First-principles data

* orthorhombic RhMnLiO₄ in Imma, no. 74, -1% uniaxial strain along [100]: DFT-r2SCAN largest on-site spin moment 2.883 μ_B
* cubic TaFeCaPbO₆ in F4̄3m, no. 216: LDA+U largest on-site spin moment 4.167 μ_B
* SnNiBr4, sheet, on the lattice of CoNiBr4: vdW-DF-cx largest on-site spin moment 1.288 μ_B
* Pb2NiWO6 in Fm-3m, +2% uniaxial strain along [001]: DFT-PBEsol largest on-site spin moment 1.588 μ_B, strain energy per atom 2.115 meV/atom, uniaxial stress σ (positive in tension) 2.874 GPa
* CrOCl (chromium(III) oxychloride), freestanding sheet, +1.6% biaxial strain in its plane: DFT-PBEsol largest on-site spin moment 2.423 μ_B, strain energy per atom 5.700 meV/atom, average in-plane stress (tensile positive) 2.769 N/m
* monoclinic MnMg₃O₄ in C2/m, no. 12: LDA+U largest on-site spin moment 4.552 μ_B
* orthorhombic NbVO₄ in Cmmm, no. 65, on the lattice of TaNbO4: DFT-HSE06 largest on-site spin moment 1.353 μ_B
* orthorhombic SnTi₂NbO₈ in Imm2, no. 44: DFT-PBE largest on-site spin moment 0.078 μ_B
* hexagonal CsMnI₃ (cesium manganese iodide) in P6₃/mmc, no. 194, -2.4% biaxial strain in the (0001) plane: PBE+U largest on-site spin moment 4.570 μ_B; vs lab value: unstrained CsMnI3 (P63/mmc): ordered moment 3.7 μB (powder, for Mn, neutron diffraction)
* orthorhombic CoK₂C₂O₆ in Fdd2, no. 43: DFT-r2SCAN largest on-site spin moment 2.660 μ_B
* fcc nickel, spins alternating (111) planes: DFT (LDA) largest on-site spin moment 0.004 μ_B; vs lab value: Ni (Fm-3m): ordered moment 0.6 μB (for Ni, reduced to saturation at 0 K)
* tetragonal InV₂O₄ in I4₁/amd, no. 141: PBE+U largest on-site spin moment 2.260 μ_B
* Eu2CrMnBi4 in Imm2: DFT-r2SCAN largest on-site spin moment 6.860 μ_B
* trigonal MnZnSeS in P3m1, no. 156: PBE+U largest on-site spin moment 4.582 μ_B
* orthorhombic Zn₄Ni₂Ir₁₁C₆ in Pmmm, no. 47: DFT-PBE largest on-site spin moment 0.620 μ_B
* rhombohedral Fe₂BiAlO₆ in R3, no. 146: DFT (LDA) largest on-site spin moment 3.482 μ_B
* RbTiV2O7 in P2/c: DFT-r2SCAN largest on-site spin moment 0.530 μ_B
* CdCl2-type CoCl2 in R-3m, -1.6% uniaxial strain along [11-20]: r2SCAN+rVV10 largest on-site spin moment 2.613 μ_B; vs lab value: unstrained CoCl2 (rhombohedral, R-3m): ordered moment 3.1 μB (for Co, neutron diffraction)
* orthorhombic MnSe (manganese selenide) in Pmc2₁, no. 26: DFT-r2SCAN largest on-site spin moment 4.174 μ_B
* Eu3PtPd6B2 in R-3m: PBE+U largest on-site spin moment 6.750 μ_B
* monoclinic Ga₂FeMnF₁₀ in C2/m, no. 12, -1.5% biaxial strain in the (001) plane: DFT-PBE largest on-site spin moment 4.072 μ_B, mean in-plane stress σ∥ (positive = tensile) -1.738 GPa
* rhombohedral NiRbP₃O₉ in R3, no. 146, on the lattice of KNiP3O9: optB86b-vdW+U largest on-site spin moment 1.818 μ_B
* trigonal Mn₂ScInO₆ in P3̄m1, no. 164, -3.6% biaxial strain in the (0001) plane: DFT-PBEsol largest on-site spin moment 3.210 μ_B, strain energy per atom 30.23 meV/atom, mean in-plane stress σ∥ (positive = tensile) -12.20 GPa
* trigonal GeFe₄O₇ in P3, no. 143: DFT-r2SCAN largest on-site spin moment 3.970 μ_B